According to PBE+D3(BJ), ordered InGa0.5Al0.5S3 (Cm, #8) (ε_biax = +3% in the (010) plane) has a mean electron mass of 0.52 electron masses. According to PBE, monoclinic hafnia (under biaxial strain of -1.5% in the (100) plane, other dimensions fixed) has a mean electron mass of 1.41 electron masses. According to PBE, TiSiO4 (Cmmm) has a mean electron mass of 0.84 electron masses. According to PBE, LaO6ScY2 (P3m1, #156) has a mean electron mass of 1.44 electron masses. According to PBEsol, HfTi3O8 (I-42m) (remark: doubtful) has a mean electron mass of 1.15 electron masses. According to LDA, a nanosheet of PtS2Se2Zr (biaxially strained in plane by -0.75%) has a mean electron mass of 0.40 electron masses. According to LDA, Pb2ZrHfO6 (R3m) (+0.8% uniaxial strain along [0001]) has a mean electron mass of 0.33 electron masses. According to PBE, Li2CdSiO4 (C2/m) has a mean electron mass of 0.42 electron masses. According to PBE+D3(BJ), In4Se3S (P3m1) has a mean electron mass of 0.09 electron masses. At the RPBE level, lonsdaleite (C) (P63/mmc) shows a mean electron mass of 0.39 electron masses. Experimentally, C (diamond, Fd-3m) has an electron mass of 0.386 m_e (single crystal, conductivity, time-resolved cyclotron resonance). At the r²SCAN level, ordered In0.875Al0.125P0.875As0.125 (Pm, #6) (under biaxial strain of +1.5% in the (001) plane, other dimensions fixed) shows a mean electron mass of 0.07 electron masses. According to mBJ, Al5N6Sc (C2/m, #12) (-1% axial strain in the [010] direction) (remark: doubtful) has a mean electron mass of 0.61 electron masses. According to PBEsol, ordered Sc0.5In0.5N (P4/mmm, #123) has a mean electron mass of 0.11 electron masses. At the PBEsol+D3 level, LiAgGa2S4 (I-42m) (remark: doubtful: the differences between the cells may be largely numerical noise or rounding) shows a mean electron mass of 0.23 electron masses. According to r²SCAN, YHfNO2 (Pmma) has a mean electron mass of 0.48 electron masses. At the PBEsol level, SrZrO3 (Imma) shows a mean electron mass of 0.61 electron masses. At the r2SCAN+D3(BJ) level, ordered W0.5Mo0.5SSe (P-3m1, #164) (-0.5% axial strain in the [1-100] direction) (remark: doubtful) shows a mean electron mass of 0.68 electron masses. At the PBE level, ordered Al0.5In0.5P0.5As0.5 (R3m, #160) shows a mean electron mass of 0.08 electron masses. According to PBE+D3(BJ), HgIPSr (Pmm2, #25) has a mean electron mass of 0.29 electron masses. At the mBJ level, defect chalcopyrite cadmium gallium selenide shows a mean electron mass of 0.22 electron masses. In the lab, it shows an electron mass of 0.14 m_e (single crystal, 13 K, analysis of measured exciton spectra). At the PBE level, Ge4HfO8Sn (P2/m, #10) shows a mean electron mass of 0.67 electron masses. At the PBE+U level, CdMnSeTe (R3m, #160) (+2% axial strain in the [0001] direction) (remark: not the ground state) shows a mean electron mass of 0.08 electron masses. According to r²SCAN, KO6ScTi2 (Amm2, #38) has a mean electron mass of 2.18 electron masses. At the r²SCAN level, ordered Si1.5Ge1.5N4 (P-6, #174) shows a mean electron mass of 0.36 electron masses. According to LDA, 15R-SiC (R3m) (-1.2% biaxial strain in the (0001) plane) has a mean electron mass of 0.35 electron masses. In the lab, unstrained SiC (15R, R3m) shows an electron mass of 1 m_e. At the r²SCAN level, Cu3NbS2Se2 (Cmm2, #35) (ε_biax = +0.5% in the (001) plane) shows a mean electron mass of 1.10 electron masses. At the PBE level, tin dioxide (P3_121, #152) (ε_biax = +0.5% in the (10-10) plane) shows a mean electron mass of 0.38 electron masses. Experiment gives unstrained SnO2 (P42/mnm) an electron mass of 0.3 m_e (density-of-states). At the PBEsol level, ordered Ba0.5Ca0.5WO4 (I-4, #82) (remark: doubtful) shows a mean electron mass of 2.01 electron masses. At the r²SCAN level, Br3Cl3Cs3KRb2 (Cmm2, #35) (ε_biax = +1.2% in the (010) plane) shows a mean electron mass of 0.35 electron masses. According to RPBE, AlBiO6Sc2 (R3, #146) has a mean electron mass of 0.86 electron masses. According to PBE, GeHfN4Pb2 (Cm, #8) (+3% axial strain in the [100] direction) has a mean electron mass of 0.53 electron masses. At the vdW-DF-C09 level, CaCdZn2O4 (Amm2) (+1.5% biaxial strain in the (010) plane) shows a mean electron mass of 0.20 electron masses.